First-principles data

Sr$_{16}$V$_8$O$_{31}$ (P1, no. 1) was studied in r2SCAN+U, where its density equals 5.12 g/cm³.

Within r²SCAN, Sm$_2$Ge$_2$O$_7$ (samarium digermanate) (C2/m, no. 12) is found to have a bulk modulus of 122 GPa.

Mg$_2$HgF$_6$ (P-31m, no. 162) was studied in r²SCAN, where its lattice thermal conductivity along a at 300 K by the Boltzmann equation in r2SCAN equals 4.86 W/(m K), its lattice thermal conductivity along b at 300 K by the Boltzmann equation in r2SCAN equals 4.86 W/(m K), its lattice thermal conductivity along c at 300 K by the Boltzmann equation in r2SCAN equals 3.80 W/(m K), its free path beyond which half of the heat is carried at 300 K by the Boltzmann equation in r2SCAN equals 18.1 nm, its mean lattice thermal conductivity with one isotope of each element at 300 K by the Boltzmann equation in r2SCAN equals 4.52 W/(m K) and its share of the heat-carrying phonons' scattering that is by four-phonon collisions at 300 K by the Boltzmann equation in r2SCAN equals 9.0 %.

Within r²SCAN, Fe$_4$Al$_3$Si(104) (P4/mmm, no. 123) is found to have a work function of 4.63 eV.

Ga2TeSe2 (I41md) was studied in r2SCAN+rVV10, where its net moment equals 0.00 μB per atom.

Within r2SCAN+rVV10, La$_2$Y$_2$O (P4/mmm, no. 123) is found to have a net moment of 0.00 μB per atom.

Within r2SCAN+rVV10, K$_2$BeF$_4$ (dipotassium tetrafluoroberyllate) (Pnma, no. 62) is found to have a volume of 13.9 Å³ per atom. Experimentally, it has a volume of 14.41 Å³/atom (diffraction).

Within r2SCAN+U, with HSE06's ε∞, Li5Fe5Cr2O12 (C2) is found to have a highest vibration at Γ, with the longitudinal shift of 688 cm⁻¹.

CsCeCuS3 (Cmcm) (temperature: 300) was studied in HSE, where its lattice thermal conductivity along c at 300 K by the Boltzmann equation in HSE06 equals 1.84 W/(m K).

pyrite-type palladium diarsenide was studied in r²SCAN, where its density equals 7.77 g/cm³, its energy above competing phases equals -97 meV/atom, its cohesive energy equals 3.63 eV/atom and its states at Fermi level equals 0.15 per eV per atom. When it is measured, the density is 7.93 g/cm³ (pyrite, single crystal, calculated from the measured unit cell).

Within r²SCAN, Ba$_2$MgTe$_3$ (Pnma, no. 62) is found to have a net moment of 0.00 μB per atom.

Within r2SCAN, quasi-harmonic to first order, AlSiP$_3$ (Pnma, no. 62) is found to have a mean linear thermal expansion at 300 K by r2SCAN of 6.9 10⁻⁶/K, a mean linear thermal expansion from 300 to 1000 K by r2SCAN of 7.9 10⁻⁶/K, a mean Grüneisen parameter at 300 K by r2SCAN of 0.97, a thermal pressure coefficient at 300 K by r2SCAN of 1.84 MPa/K, a thermal expansion along a at 300 K by r2SCAN of 3.4 10⁻⁶/K and a thermal expansion along b at 300 K by r2SCAN of 8.4 10⁻⁶/K.

Within r2SCAN, with independent particles, Hf$_2$ZnN (Cmcm, no. 63) is found to have a film's extinction coefficient k at 193 nm of 1.79, a film's refractive index n at 193 nm of 1.94 and a thickness for an optical density of 3 at 193 nm of 59 nm.

Within r²SCAN, ordered Zr$_{0.8}$Ti$_{0.2}$N(10-17) (R-3m, no. 166) is found to have a work function of 2.75 eV.

MgZn$_2$Te$_3$(100) (Cmc2$_1$, no. 36) was studied in r2SCAN+rVV10, where its ionization potential equals 5.84 eV.

Within Boltzmann equation in the hybrid HSE06, Mg$_2$Si$_5$N$_8$ (Cc, no. 9) is found to have a share of the lattice thermal conductivity that is tunnelling between modes at 300 K by the Boltzmann equation in HSE06 of 7.11 %, a ratio of the best direction's lattice thermal conductivity to the worst's at 300 K by the Boltzmann equation in HSE06 of 1.75, a lattice thermal conductivity in HSE06 at 300 K in the worst direction of 7.90 W/(m K), a mean width of the phonons, as a share of their frequency, at 300 K by the Boltzmann equation in HSE06 of 1.24 % and a mean lattice thermal conductivity at 300 K by the Boltzmann equation in HSE06 of 10.67 W/(m K).

Within r2SCAN+rVV10, AgMg$_2$GaTe$_4$ (Pmn2$_1$, no. 31) is found to have a density of 4.80 g/cm³, an energy above competing phases of 17 meV/atom and a cohesive energy of 3.13 eV/atom.

Within r²SCAN, NaPaO3 (Pm-3m) is found to have a net moment of 0.00 μB per atom.

CdS (cadmium monosulfide) (P6$_3$mc, no. 186) was studied in r²SCAN, where its theoretical least direct gap equals 1.58 eV. Experiment gives CdS (sphalerite, F-43m) a band gap of 2.42 eV (298 K).

Within r²SCAN, LaOsGe3 (I4mm) is found to have a volume of 20.2 Å³ per atom.

Within r2SCAN+rVV10, YThAs$_2$ (R-3m, no. 166) is found to have a net moment of 0.00 μB per atom.

Sr4In3Ge (Pmm2) was studied in G0W0@r2SCAN, where its lifetime of electrons at 2 eV by G0W0 equals 4.5 fs, its inelastic mean free path of electrons at 2 eV by G0W0 equals 1.8 nm, its inelastic mean free path of electrons at 5 eV by G0W0 equals 0.5 nm, its lifetime of holes at 2 eV by G0W0 equals 2.1 fs and its inelastic mean free path of holes at 2 eV by G0W0 equals 0.87 nm.

Within r2SCAN+rVV10, from the optical spectrum, BiIn2Te3 (P-3m1) is found to have a plasma energy of the free electrons of 4.24 eV.

B2 zirconium cobalt was studied in r²SCAN, where its depth of absorption at 30.4 nm by TDDFT equals 8.7 nm, its depth of absorption at 58.4 nm by TDDFT equals 16.8 nm, its reflectance at 30.4 nm by TDDFT equals 2.55 % and its reflectance at 58.4 nm by TDDFT equals 4.5 %.